First-principles data

At the r2SCAN meta-GGA level, the molybdenum tungsten nitride MoWN4 (Pmm2) shows a volume per atom of 9.5 A^3/atom.
According to BEEF-vdW, the yttrium palladium silver germanide YPdAgGe2 (I-4m2) has a volume per atom of 19.4 A^3/atom.
According to rigid-ion Morse (force field), Ruddlesden-Popper Ba2SnO4 (uniaxially strained by +0.5% along [001]) has a volume per atom of 16.4 A^3/atom. In the lab, unstrained Ba2SnO4 (I4/mmm) shows a volume of 16.17 Å³/atom (diffraction).
According to r2SCAN meta-GGA, intermetallic Ti3Ir2Ga3 (P-62m) has a volume per atom of 15.7 A^3/atom.
According to DFT (PBEsol), BaSrMo2O8 (Pm) has a volume per atom of 16.0 A^3/atom.
According to r2SCAN+rVV10, Mn2Ge (P63/mmc) (+1% biaxial strain in the (0001) plane) has a volume per atom of 13.8 A^3/atom.
According to DFT-LDA, the titanium tungsten carbide TiWC (Pmn21) has a volume per atom of 12.1 A^3/atom.
According to r2SCAN+SOC, B2 TiRu (Pm-3m) (uniaxially strained by -1.5% along [111]) has a volume per atom of 14.3 A^3/atom. Experiment gives unstrained TiRu (Pm-3m) a volume of 14.42 Å³/atom (diffraction).